Calculated properties

- SnW3Se5Te3 (space group P3m1): rVV10 volume 25.1 Å^3/atom
- TaPd (space group R-3m): SCAN volume 16.0 Å^3/atom
- MoAlF6 (space group Fm-3m): MACE-MPA-0 (machine-learned potential) volume 15.0 Å^3/atom
- MgHg3Se4 (space group Pc): DFT (PBEsol) volume 28.3 Å^3/atom
- Sr4Au3Sb (space group I4/mmm), under biaxial strain of -1% in the (001) plane: PET-OMAD-S (machine-learned potential) volume 27.5 Å^3/atom
- TaNiCo2 (space group P4/mmm): DFT (r2SCAN) volume 11.9 Å^3/atom
- SnGeSe2 (space group R-3m): DFT (PBEsol) volume 23.8 Å^3/atom
- AgNbO3 (space group C2/m): DFT (r2SCAN) volume 14.2 Å^3/atom; vs experiment: AgNbO3 (Pbcm): volume = 12.15 Å³/atom (292 K, diffraction)
- RbCuF6 (space group R-3m): optB88-vdW volume 15.0 Å^3/atom
- Fe5Co2Ni (space group Cmm2), +1% [100] uniaxial strain: DFT (PBEsol) volume 10.9 Å^3/atom
- Fe5PdNi6 (space group Cmmm), -3% uniaxial strain along [100]: EAM (force field) volume 11.6 Å^3/atom
- TaPt6Ge (space group P4/mmm): PET-MAD-S 1.6 (machine-learned potential) volume 15.5 Å^3/atom
- CBrN (space group R3m): rVV10 volume 21.2 Å^3/atom
- Zr3Rh3Al2Ga (space group Amm2): DFT (PBEsol) volume 16.7 Å^3/atom
- Cu4PtAl5 (space group P4/mmm): SOGGA11 volume 14.2 Å^3/atom
- KBaMo6Te6 (space group P-6): PET-OMAD-S (machine-learned potential) volume 25.5 Å^3/atom
- Pb2Mg2SSe3 (space group P4mm): DFT (PBEsol) volume 24.1 Å^3/atom
- carbon dioxide (space group P42/mnm), pressurized to 0.5 GPa: rVV10 (remark: doubtful: two programs disagree under rVV10) volume 13.4 Å^3/atom; vs experiment: CO2 (Pa-3) at ambient pressure: volume = 14.82 Å³/atom (150 K, diffraction)
- TaW2S4Se2 (space group P3m1), under biaxial strain of +1.5% in the (0001) plane: r²SCAN+D3(BJ) volume 20.3 Å^3/atom
- YCu2BiO2Se2 (space group Cmm2): MACE-MPA-0 (machine-learned potential) volume 17.4 Å^3/atom
- silver tantalate (space group C2/m): CHGNet 0.3.0 (machine-learned potential) volume 14.0 Å^3/atom; vs experiment: AgTaO3 (R3c): volume = 12.10 Å³/atom (diffraction)
- Ca3Sb2P (space group P-62m): DFT (r2SCAN) volume 29.7 Å^3/atom
- Eu2MgZnAl6 (space group C222), under biaxial strain of +3% in the (100) plane: hybrid DFT (HSE06) volume 23.0 Å^3/atom
- CsSn2Br5 (space group I4/mcm): DFT (PBEsol) volume 33.1 Å^3/atom; vs experiment: volume = 34.36 Å³/atom (diffraction)